{"formula": "HfTa₂WC₄", "sg": "R3m", "case": "substitutional vanadium impurity at the Hf site (site 1 of 2), 25% V", "xc": "r2SCAN+rVV10", "average DOS within approximately ±0.4 eV of the Fermi level [states/eV per atom]": 0.328}
{"formula": "LaPd₆Bi", "sg": "P4/mmm", "case": "Si_{Bi}, 1 in 4", "xc": "r2SCAN+SOC", "average DOS within approximately ±0.4 eV of the Fermi level [states/eV per atom]": 0.345}
{"formula": "MnFeIrAl", "sg": "R3m", "case": "Pt_{Fe}, 1 in 8", "xc": "DFT-PBEsol", "remark": "doubtful", "average DOS within approximately ±0.4 eV of the Fermi level [states/eV per atom]": 0.685, "spin polarization near the Fermi level [%]": 3.63, "total magnetization of the cell [μ_B]": 0.197, "highest spin moment of any atom [μ_B]": 2.954}
{"formula": "RhCo₂Ni₂Al₅(101) slab", "sg": "P4/mmm", "case": "11.2 Å film", "xc": "DFT-PBEsol", "average nearest-neighbor distance ⟨dNN⟩ [Å]": 2.431, "slab thickness between the outermost nuclei [Å]": 10.59, "min. internuclear distance [Å]": 2.356}
{"formula": "BeZn₂SeTe₂(11-20) slab", "sg": "P3m1", "case": "6.1 Å film", "xc": "r2SCAN+SOC", "remark": "doubtful: it includes the strain energy of another functional's geometry", "E_surf [J m⁻²]": 0.36}
{"formula": "NbV₂Mo", "sg": "P4/mmm", "xc": "DFT-PBEsol", "lowest optical phonon frequency at Γ (imaginary shown as negative) [1/cm]": 121.9}
{"formula": "TiCoAl", "sg": "I4mm", "case": "v_{Co}×, 27-atom cell", "xc": "DFT-r2SCAN", "maximum host-atom displacement Δr_max [Å]": 0.115}
{"formula": "Ti₃Co₂Ga₃", "sg": "P31m", "case": "v_{Co}×, 24-atom cell", "xc": "DFT-r2SCAN", "average outward movement of the atoms coordinating the defect site [Å]": -0.028, "maximum host-atom displacement Δr_max [Å]": 0.094}
{"formula": "Ba₃ZnN₂O(110) slab", "sg": "P4/mmm", "case": "5.7 Å film", "xc": "HISS", "calculated smallest valence-to-conduction band gap at the same k-point [eV]": 1.749}
{"formula": "KAgF₆(11-20) slab", "sg": "R-3m", "case": "3.8 Å film", "xc": "DFT (LDA)", "calculated smallest valence-to-conduction band gap at the same k-point [eV]": 0.977}
{"formula": "Zr4P3S", "sg": "R-3m", "case": "neutral P vacancy (site 2 of 2), 32-atom cell, from the pure elements", "xc": "r2SCAN+SOC", "remark": "doubtful: it includes the strain energy of another functional's geometry", "formation energy E_f [eV]": 3.41}
{"formula": "columbite-type SnO₂", "case": "Cu_{Sn}, 1 in 16", "xc": "DFT (LDA)", "remark": "doubtful", "calculated widest gap in the density of states around EF [eV]": 0.835, "experiment": "SnO2 (Pbcn): band gap 3.74 eV (film, optical transmission)"}
{"formula": "SrCaIn₂Al₂Se₈", "sg": "P422", "xc": "DFT-HSE06", "atomic volume [Å^3/atom]": 28.0}
{"formula": "La₂H₂Cl₃I", "sg": "P3m1", "case": "S_{Cl} (site 2 of 3), 1 in 12", "xc": "rVV10", "energy of substitution [eV]": 2.96}
{"formula": "filled skutterudite PrFe₄As₁₂", "case": "As_{Fe}×, 34-atom cell, from the pure elements", "xc": "DFT-PBEsol", "formation energy E_f [eV]": 3.22}
{"formula": "Ra₂LaOsO₆(110) slab", "sg": "Fm-3m", "case": "6.1 Å film", "xc": "PBEsol+SOC", "remark": "not the ground state", "magnetic moment [μB/atom]": 0.26}
{"formula": "ordered YSe₀.₂₅S₁.₇₅", "sg": "P1", "xc": "DFT-PBEsol", "longitudinal wave speed cL in a polycrystal [km s⁻¹]": 5.295, "transverse sound velocity vt of the polycrystalline aggregate [km s⁻¹]": 2.656, "θD^el [K]": 313.9}
{"formula": "HgGeSe(110) slab", "sg": "Pmn2₁", "case": "13.3 Å film", "xc": "DFT-r2SCAN", "conduction band minimum below the vacuum level [eV]": 4.49}
{"formula": "HfSnGe₂O₈(010) slab", "sg": "Imm2", "case": "9.9 Å film", "xc": "DFT-PBEsol", "calculated smallest valence-to-conduction band gap at the same k-point [eV]": 1.499}
{"formula": "PbSnS₂(10-10) slab", "sg": "P-3m1", "case": "4.7 Å film", "xc": "HISS", "calculated smallest valence-to-conduction band gap at the same k-point [eV]": 1.391}
{"formula": "Ba2Sr2Cu", "sg": "P4/mmm", "case": "neutral Sr-on-Ba antisite (14-fold site), 30-atom cell, from the pure elements", "xc": "DFT-r2SCAN", "formation energy E_f [eV]": 0.00}
{"formula": "Sc₂SnN", "case": "film with its surfaces parallel to the (11-20) planes, about 10 Å thick (on the ordered crystal's own axes), with Al for the outermost Sc", "xc": "DFT-HSE06", "workfunction [eV]": 4.28}
{"formula": "rock-salt HfC", "case": "Ag_{Hf}, 1 in 16", "xc": "PET-OMat-S (machine-learned potential)", "energy of substitution [eV]": 6.87}
{"formula": "SrHfIr2Al", "sg": "I-4m2", "xc": "DFT-PBEsol", "E_f [eV per atom]": -0.67}